Computed values

Within r2SCAN+rVV10, HfRe$_{2}$N$_{6}$ in C2/c is found to have an atomic volume of 15.3 Å3/atom. Within a Pourbaix diagram (r2SCAN, with tabulated energies of ions and oxides), Ba$_{2}$TiO$_{4}$ in P2$_{1}$/c (pH: 7) is found to have a thermodynamic driving force for aqueous decomposition at pH 7 and a potential of 1.23 V of 0.40 eV atom⁻¹, an atomic fraction lost to dissolution or gas evolution at pH 7 and 1.23 V (excluding O and H) of 67 % and a PBR based on oxygen-containing solid products (pH 7, 1.23 V) of 0.3.